gamma-Si3N4 (Fd-3m) / r2SCAN+rVV10 (remark: doubtful: it includes the strain energy of another functional's geometry) / E_f -1.25 eV/atom [expt.: formation enthalpy -776 kJ/mol (powder, oxide melt drop solution calorimetry)]
Sr2YTaF12 (C222) / SCAN (remark: doubtful: it includes the strain energy of another functional's geometry) / E_f -4.02 eV/atom
β-Sn₃N₄ (P6₃/m) / PET-OMAD-S (machine-learned potential) / E_f 0.20 eV/atom
MgZn₂O₃ (P3m1), P3m1 chemical order, 17% hetero-pairs / PBE (remark: doubtful: it includes the strain energy of another functional's geometry) / E_f -1.81 eV/atom
AuIn (Pm-3m) / PBEsol / E_f -0.10 eV/atom [expt.: AuIn (phase not stated): formation enthalpy -10.8 kcal/mol (298.15 K)]
WNbCN (R3m) / PBE / E_f -0.36 eV/atom
NaSbSe₂ (P2/c) / PBE / E_f -0.64 eV/atom
SnC3O8 (C2) / SevenNet-0 (machine-learned potential) / E_f -1.03 eV/atom
HfGeSi₂O₈ (I-4m2) / SevenNet-0 (machine-learned potential) / E_f -2.52 eV/atom
SnC (P6₃mc) / PBEsol / E_f 0.75 eV/atom
Ga₂AlP₃ (P3m1) / PET-OMat-S (machine-learned potential) / E_f -0.49 eV/atom
PrFeS₃ (Pm-3m) / PET-OMat-S (machine-learned potential) / E_f -0.94 eV/atom
Hf4PtMg (C2/m) / PBEsol / E_f -0.32 eV/atom
ordered HfS₁.₂₅Se₀.₇₅ (Cm) / revPBE (remark: doubtful: it includes the strain energy of another functional's geometry) / E_f -1.46 eV/atom
NiPtTe₂ (P-3m1) / PET-OMat-S (machine-learned potential) / E_f -0.22 eV/atom
MgSiO₃ (R32) / PBE (remark: doubtful: it includes the strain energy of another functional's geometry) / E_f -2.58 eV/atom [expt.: MgSiO3 (I): formation enthalpy -1548.9 kJ/mol (298.15 K, HF solution calorimetry)]
SiGe (I-4m2) / rVV10 (remark: doubtful: it includes the strain energy of another functional's geometry) / E_f 0.42 eV/atom
Dy₄Co₁₃C₄ (Cmmm) / PBE / E_f -0.17 eV/atom
In₂Ge₄O₁₁ (P-1) / LDA (remark: doubtful: it includes the strain energy of another functional's geometry) / E_f -1.70 eV/atom
FePtNi2 (F-43m) / SevenNet-0 (machine-learned potential) / E_f -0.08 eV/atom
Ag₄Mn₂O₅ (Fddd) / PBE+U / E_f -0.97 eV/atom
Cd2SSe (R-3m) / PBE (remark: doubtful: it includes the strain energy of another functional's geometry) / E_f -0.46 eV/atom
PbTiTe₃ (Amm2) / PBE / E_f -0.31 eV/atom
In₂GaP₃ (I-4m2) / PET-OMat-S (machine-learned potential) / E_f -0.27 eV/atom